First-principles data

Crystal & Space group & Case & Functional & Remark & Result & expt. \\
\hline
Pb$_{4}$Se$_{2}$STe & Pm & - & mBEEF & doubtful & effective mass of electrons 0.53 m0 & - \\
TaNbWAg$_{3}$ & Pm & - & r2SCAN & - & formation energy per atom 0.5 eV per atom & - \\
Ba2HfOS3 & Immm & - & r2SCAN+D3(BJ) & - & formation energy per atom -2.7 eV per atom & - \\
B2 CoAl & Pm-3m & +4.5% shear strain between [001] and [110] & r2SCAN+rVV10 & - & average DOS within approximately ±0.2 eV of the Fermi level 0.392 states/eV per atom; mean magnitude of the group velocity on the Fermi surface 3.167 10⁵ m/s; E(ε) − E(0) 11.62 meV per atom; stress in shear 7.494 GPa & - \\
MoAs$_{2}$ & C2/m & +3% uniaxial deformation along [001] & r2SCAN & - & average DOS within approximately ±0.2 eV of the Fermi level 0.270 states/eV per atom; E(ε) − E(0) 9.934 meV per atom; axial stress under uniaxial loading (tensile positive) 6.503 GPa & - \\
Li$_{2}$CdSn & F$\bar{4}$3m & - & PET-MAD-S 1.6 (machine-learned potential) & - & volume 19 A^3/atom & - \\
ordered Si$_{0.5}$Ge$_{0.125}$Sn$_{0.375}$ & P2 & - & PBEsol & - & average DOS within approximately ±0.2 eV of the Fermi level 0.040 states/eV per atom & - \\
CsKAg$_{2}$ZrS$_{4}$ & P2 & ε$_{biax}$ = -1.2% in the (010) plane & r2SCAN+D3(BJ)-ATM & - & volume 27 A^3/atom & - \\
Ga$_{3}$AlBP$_{5}$ & R3m & -1.5% uniaxial deformation along [11$\bar{2}$0] & HSE06 & - & a 3.738 angstrom; lattice constant c 46.36 angstrom; crystallographic density D$_{x}$ 3.603 g/cm^3; mean nearest-neighbor separation 2.235 angstrom; smallest first-neighbour distance of gallium 2.311 angstrom; maximum first-shell Ga–neighbour separation r$_{max}$ 2.359 angstrom & - \\
La2Y3LiS8 & P1 & - & r2SCAN & - & static ε$_{r}$ 35 & - \\
CsKAsF$_{6}$ & P3m1 & - & r2SCAN & - & single-crystal elastic constant C33 8.07 GPa; single-crystal elastic constant C44 9.47 GPa; polycrystalline Poisson's ratio ν (Hill average) 0.241; polycrystalline longitudinal elastic wave velocity v$_{l}$ 2.517 km/s; aggregate shear-wave velocity V$_{S}$ 1.470 km/s; θ$_{D}$^el 187.4 K & - \\
Zr$_{2}$TiC & P$\bar{6}$m2 & - & r2SCAN & - & volume 17 A^3/atom & - \\
Ni2SnPbO6 & R3 & - & PBEsol+SOC & - & magnetic moment 0.4 μB per atom & - \\
HfCoGe$_{2}$Si$_{2}$ & R3m & - & PBEsol & - & electron-phonon resistivity at 300 K 20 micro-ohm cm & - \\
Rh3Ag2Sb & P-3m1 & - & PET-OMAD-S (machine-learned potential) & without LO-TO splitting & highest optical phonon frequency at Γ 216 cm-1 & - \\
TiCuB & P$\bar{3}$m1 & - & LDA & - & average DOS within approximately ±0.2 eV of the Fermi level 0.468 states/eV per atom & - \\
GaVO$_{4}$ & I$\bar{4}$ & pressure: 4 GPa & r2SCAN & doubtful: it relaxed to a cell whose proportions differ from the given one's by over 8% & volume 14 A^3/atom & - \\
MgNi$_{4}$Sb & F$\bar{4}$3m & - & AM05 & - & average DOS within approximately ±0.2 eV of the Fermi level 0.923 states/eV per atom & - \\
LaVO$_{4}$ & I4$_{1}$/a & - & AM05+U & - & volume 13 A^3/atom & LaVO4 (P21/c): volume = 13.91 Å³/atom (diffraction) \\
Hf4AlAsN2 & P-6m2 & - & MS-B86bl & - & volume 15 A^3/atom & - \\
TaCoRh & C2/m & - & PBEsol & - & formation energy per atom -0.4 eV per atom & - \\
CdSbAs & R3m & - & HSE06 & - & calculated bandgap 0.0 eV & - \\
CdPb$_{2}$SeTe$_{2}$ & I$\bar{4}$m2 & - & LDA & doubtful & effective mass of electrons 0.35 m0 & - \\
SiGe$_{3}$S$_{4}$Se$_{4}$ & P1 & - & PBEsol & - & G$_{VRH}$ 13.49 GPa; Hill Young's modulus E$_{H}$ 33.22 GPa; maximum zone-centre vibrational frequency of the computational cell 505.9 cm-1; enthalpy of mixing ΔH$_{mix}$ from the Cc end members GeSSe and SiSSe -1.896 meV per atom; polycrystalline Poisson's ratio ν (Hill average) 0.232; polycrystalline longitudinal elastic wave velocity v$_{l}$ 3.173 km/s & - \\
MgCdHgS3 & P-4m2 & - & r2SCAN & - & crystallographic density D$_{x}$ 4.869 g/cm^3; mean nearest-neighbor separation 2.502 angstrom; a 4.131 angstrom; lattice constant c 17.33 angstrom; mean distance between the sulfur site and the 4 closest atoms 2.521 angstrom & - \\
YIr & P6$_{3}$/mmc & - & PET-OMat-S (machine-learned potential) & - & G$_{VRH}$ 40.82 GPa; Hill Young's modulus E$_{H}$ 108.8 GPa; single-crystal elastic constant C11 147.4 GPa; single-crystal elastic constant C12 76.56 GPa; single-crystal elastic constant C13 81.23 GPa; single-crystal elastic constant C33 215.1 GPa & - \\
Mg$_{2}$ScSn & P4/mmm & ε$_{biax}$ = +2.4% in the (001) plane & PBEsol & - & volume 22 A^3/atom & - \\
ordered In$_{0.5}$Ga$_{0.5}$S & R3m & - & rVV10 & - & volume 25 A^3/atom & - \\
CsK2Ag3Sb2 & R-3m & - & r2SCAN+D3(BJ)-ATM & - & effective mass of electrons 0.28 m0 & - \\
LN-type ZnTiO$_{3}$ & - & ε$_{biax}$ = -3% in the (0001) plane & r2SCAN & - & wavenumber of the lowest-lying optical phonon at the Brillouin zone centre (negative if imaginary) 141.1 cm-1; ⟨ε$_{∞}$⟩ 5.493; directionally averaged long-wavelength refractive index 2.344; n$_{e}$ − n$_{o}$ -0.078 & - \\
LaTa$_{2}$Ge$_{2}$ & I4/mmm & - & r2SCAN & - & a 4.115 angstrom; lattice constant c 12.22 angstrom; crystallographic density D$_{x}$ 10.36 g/cm^3; mean nearest-neighbor separation 2.772 angstrom & - \\
CdZn$_{2}$Te$_{3}$ & Cc & ε$_{biax}$ = +0.75% in the (001) plane & PBEsol & without LO-TO splitting & highest optical phonon frequency at Γ 179 cm-1 & - \\